Task: estimate the DFT-LDA result for PtNbS2Se2 (space group R3m) (under 3 GPa pressure).
Answer: density of electronic states g(E) within roughly 0.2 eV on either side of the Fermi level 0.491 states/eV per atom

Task: estimate the rev-vdW-DF2 result for GaBN2 (space group Aem2) (under 4 GPa pressure) (remark: doubtful).
Answer: conduction-band effective mass 0.80 m0

Task: estimate the DFT (PBEsol) result for NiGa2O4 (space group Imma).
Answer: a-axis lattice constant 5.775 Å, b-axis lattice constant 5.915 Å, unit-cell parameter c 8.250 Å, crystallographic density D_x 6.179 g/cc and average nearest-neighbor distance ⟨d_NN⟩ 1.912 Å

Q: What does SevenNet-0+D3(BJ) (machine-learned potential) give for PbBaI (space group R-3m)?
A: The elastic constant C44 is 6.07 GPa and the ν_VRH is 0.300.

Task: estimate the HSE06+D3 result for C14H14Cl2HgN2O (space group P-1).
Answer: volume per atom 11.2 Å³ per atom
In the lab, C14H14Cl2HgN2O (P-1) shows a volume of 11.55 Å³/atom (293 K, diffraction).

Q: What does DD-PBE0 give for xenon (Xe) (space group Im-3m)?
A: The computed lowest direct bandgap is 10.13 eV.
Experimentally, Xe (Fm-3m) has a band gap of 9.3 eV (exciton series limit in absorption and reflection).

Task: estimate the MEAM (force field) result for Mn5Co (space group P-62m).
Answer: volume per atom 12.1 Å³ per atom

Q: What does DFT (PBEsol) give for gadolinium sesquioxide (Gd2O3) (space group P-4m2)?
A: The maximum site-projected spin moment is 6.767 μB and the energy relative to the C2/m phase is 194.8 meV atom⁻¹.

Q: What does r2SCAN meta-GGA give for Ru2PtCu4Al3 (space group P3m1)?
A: The crystallographic density D_x is 8.235 g/cc, the average nearest-neighbor distance ⟨d_NN⟩ is 2.430 Å, the a-axis lattice constant is 4.132 Å, the unit-cell parameter c is 9.986 Å and the mean first-shell distance at the Ru site is 2.685 Å.

Task: estimate the DFT (PBEsol) result for TmCsS2 (space group R-3m) (+1% (0001) biaxial strain).
Answer: magnetic moment per atom 0.50 μB/atom

Task: estimate the LAK result for VTiO4 (space group I-4m2) (+1.5% (001) biaxial strain).
Answer: magnetic moment per atom 0.17 μB/atom

Task: estimate the DFT (PBEsol) result for UPd2Si2 (space group I4/mmm).
Answer: E_form -0.63 eV atom⁻¹

Task: estimate the PET-MAD-S 1.6 (machine-learned potential) result for V2TaC2 (space group R-3m) (+0.8% (11-20) biaxial strain).
Answer: volume per atom 11.1 Å³ per atom

Task: estimate the DFT-LDA result for C6H5N3OSe (space group P21) (at 6 GPa).
Answer: directionally averaged hole effective mass (harmonic mean) 3.508 m0

Task: estimate the r2SCAN+D3(BJ) result for ZrW3S7Te (space group P3m1).
Answer: a-axis lattice constant 3.302 Å, unit-cell parameter c 25.14 Å, crystallographic density D_x 6.959 g/cc, average nearest-neighbor distance ⟨d_NN⟩ 2.474 Å, distance from sulfur to the closest atom in its first coordination shell 2.414 Å and maximum first-shell bond length around sulfur 2.514 Å

Task: estimate the DFT (PBEsol) result for Ga2Hf5C3 (space group R-3m) (+0.8% (10-10) biaxial strain).
Answer: computed bandgap 0.00 eV

Q: What does DFT (PBEsol) give for Sn4Si3Ge (space group P3m1) (+0.75% (0001) biaxial strain)?
A: The volume per atom is 27.5 Å³ per atom.

Task: estimate the HSE06 hybrid DFT result for cubic strontium titanium trioxide (space group Pm-3m) (remark: doubtful).
Answer: directionally averaged hole effective mass (harmonic mean) 1.100 m0

Q: What does DFT (PBEsol) give for Cu2In2Te3S (space group C2) (+1.6% uniaxial strain along [001])?
A: The volume per atom is 27.2 Å³ per atom.

Q: What does TASK give for GaInS3 (space group Cmc21) (+0.5% uniaxial deformation along [001])?
A: The computed bandgap is 3.01 eV.
When unstrained GaInS3 (P61) is measured, the band gap is 2.73 eV (imaging spectroscopic ellipsometry).

Q: What does DFT (PBEsol) give for CoAuPd4Sn6 (space group P-3m1)?
A: The computed bandgap is 0.00 eV.

Task: estimate the PET-OMAD-S (machine-learned potential) result for Sn2PdSr (space group Pnma).
Answer: incompressibility 60 GPa

Q: What does MACE-MPA-0+D3(BJ) (machine-learned potential) give for Bi2Ca2SrBaO (space group I4mm)?
A: The elastic constant C44 is 23.46 GPa, the ν_VRH is 0.226, the longitudinal sound velocity v_l (polycrystalline) is 3.740 km/s, the speed of sound (shear waves, polycrystal) is 2.224 km/s and the Debye temperature derived from elastic moduli is 237.7 K.

Q: What does SevenNet-l3i5 (machine-learned potential) give for Au5Al (space group P4/mmm) (-0.8% biaxial strain in the (001) plane)?
A: The volume per atom is 17.7 Å³ per atom.